Calculated properties

Ti4VIr3 intermetallic (I4/mmm), (100) surface, 6.5 Å slab / DFT-HSE06 (remark: doubtful: it includes the strain energy of another functional's geometry) / E_surf: 2.08 J/m²
digallium pentatelluride (Ga2Te5) (I4/m) / DFT-r2SCAN / computed largest energy gap near the Fermi level: 1.313 eV / computed energy gap between occupied and unoccupied states: 1.313 eV; vs observed: Ga2Te5 (I4/m): smallest direct gap 1.36 eV (film, optical absorption corrected for scattering)
Mg14GaSn intermetallic (P-6m2), neutral Ga_Mg (next to 2 Ga and 10 Mg), 32-atom supercell / DFT-PBEsol / N(E) within ~0.4 eV of EF: 0.418 states/eV per atom
ordered HfAs0.5P0.5 (P63/mmc), (11-20) surface, 7.4 Å slab / DFT (LDA) / N(E) within ~0.2 eV of EF: 0.558 states/eV per atom
Nb4VTl intermetallic (Amm2) / PET-OMat-S (machine-learned potential) / VRH shear modulus G: 45.47 GPa / E_VRH: 124.1 GPa / max. Γ phonon freq. (computed cell): 243.9 cm⁻¹ / energy relative to the composition-weighted average of V5Tl and Nb5Tl in their Cmmm forms: 39.05 meV per atom / Hill-averaged Poisson ratio: 0.364 / isotropic aggregate VP: 4.732 km s⁻¹
Al2SSe2 (I41md), Cl_S, 1 out of 6 / TASK / maximum spin magnetic moment on a single atom: 0.134 μB
Sr5Pd2Sn intermetallic (Fmmm), neutral V_Sr (3-fold site), 32-atom supercell, elemental reference states / DFT (LDA) (remark: doubtful: it includes the strain energy of another functional's geometry) / formation energy: 1.83 eV
ordered Ge3Sn1.5Si0.5C3 (Pm) / DFT-PBEsol / cell volume per atom: 15.5 Å³ per atom
Ba2MgAu6Si (barium magnesium gold silicide) (R-3m), (11-20) surface, 13.5 Å slab / DFT-PBEsol / electron work function: 4.04 eV
BaO2F (R3m), P substituting for O (4-fold site), 1 in 16 / AM05 / N(E) within ~0.4 eV of EF: 0.742 states/eV per atom
Sc2BiSe (R-3m), Ti substituting for Sc, 1 in 14 / vdW-DF2 / N(E) within ~0.4 eV of EF: 0.567 states/eV per atom
Co2Mn3O8 (cobalt manganese oxide) (C2/m), neutral Mn_Co, 26-atom supercell, elemental reference states / DFT-r2SCAN / formation energy: -1.70 eV
ordered W0.5Mo0.5SSe (Pmm2), F_S (next to 1 Mo and 2 W), 1 out of 8 / DFT-r2SCAN (remark: doubtful: it includes the strain energy of another functional's geometry) / energy of substitution: -0.42 eV
SnGe13 (tin germanide) (Imm2), neutral Ge_i, 28-atom supercell / DFT-PBEsol / N(E) within ~0.4 eV of EF: 0.274 states/eV per atom
MgLaSn intermetallic (P4/nmm), (100) surface, 13.8 Å slab / optB88-vdW / computed band gap: 0.00 eV
Ta2NbSbO10 (Cm), neutral V_O (site 1 of 8), 28-atom supercell, elemental reference states / MACE-MPA-0+D3(BJ) (machine-learned potential) / formation energy: 2.32 eV
BaPdZn2 (R3m), Hg substituting for Zn (site 2 of 2), 1 in 16 / DFT (LDA) / N(E) within ~0.4 eV of EF: 0.510 states/eV per atom
Cu3Sn (I4/mmm), (100) surface, 5.7 Å film / DFT-HSE06 (remark: doubtful: it includes the strain energy of another functional's geometry) / E_surf: 1.06 J/m²
1T'-tungsten ditelluride (P21/m), ultrathin sheet, 3 monolayers / r2SCAN+rVV10 / cleavage energy Ecl: 0.36 J/m²
ordered In0.6Al0.2Ga0.2P0.4As0.6 (Pm) / MACE-MPA-0 (machine-learned potential) / isotropic aggregate VP: 4.555 km s⁻¹ / polycrystalline transverse sound velocity: 2.379 km s⁻¹ / Debye temperature derived from elastic moduli: 267.5 K
ordered Mg0.4Cd0.6S0.2Te0.8 (R3m) / PET-MAD-S 1.6 (machine-learned potential) / cell volume per atom: 32.3 Å³ per atom
vanadium digermanide (VGe2) (I4/mmm), neutral v_V, V-rich environment, 27 atoms per supercell / DFT-r2SCAN / formation energy: 3.01 eV
La2Ni9Si (lanthanum nickel silicide) (Cmmm), neutral V_Ni (site 2 of 4), 36-atom supercell / DFT-PBEsol / N(E) within ~0.4 eV of EF: 0.932 states/eV per atom
CsTlZn2Sb2 (P-3m1), (11-20) surface, 4.5 Å film / DFT-HSE06 / E_surf: 0.32 J/m²
Ge6Si5C3 (Cm), neutral V_Si (site 5 of 5), 28-atom supercell / DFT-r2SCAN / mean radial displacement of the defect's first coordination shell (positive outward): -0.513 angstrom / largest displacement of a host atom: 1.689 angstrom
indium tantalate (InTaO4) (I41md), neutral V_O (next to 1 In and 2 Ta), 24-atom supercell / DFT-r2SCAN / median photon energy of the optical transitions: 6.697 eV
MgZn3O4 (I4/mmm), (100) surface, 4.3 Å film / r2SCAN+D4 / computed Eg (direct): 2.405 eV; vs observed: MgZn3O4 (alloy, P63mc): band gap 3.83 eV (film, optical absorption)
2H-MoSSe, ultrathin sheet, layer number N = 1 / PET-OMat-S+D3(BJ) (machine-learned potential) / E_form: -0.74 eV atom⁻¹
Fe5GaP (iron gallium phosphide) (P4/mmm) / MN15-L / N(E) within ~0.4 eV of EF: 0.629 states/eV per atom / spin polarization near the Fermi level: -45.31 % / maximum spin magnetic moment on a single atom: 2.837 μB
ZnIn5Ga4 intermetallic (C2/m) / DFT-PBEsol (remark: doubtful) / N(E) within ~0.2 eV of EF: 0.389 states/eV per atom
stannite copper cadmium tin selenide, Ir_Cu, 1 out of 8 / TASK (remark: doubtful: the moment doesn't fit the electron count, so bands are partly filled on this k-mesh) / net magnetic moment of the simulation cell (spin only): 1.259 μB / maximum spin magnetic moment on a single atom: 0.692 μB
Hf2Ni4ZnIn intermetallic (P-3m1) / MACE-MPA-0 (machine-learned potential) / bulk elastic modulus: 146 GPa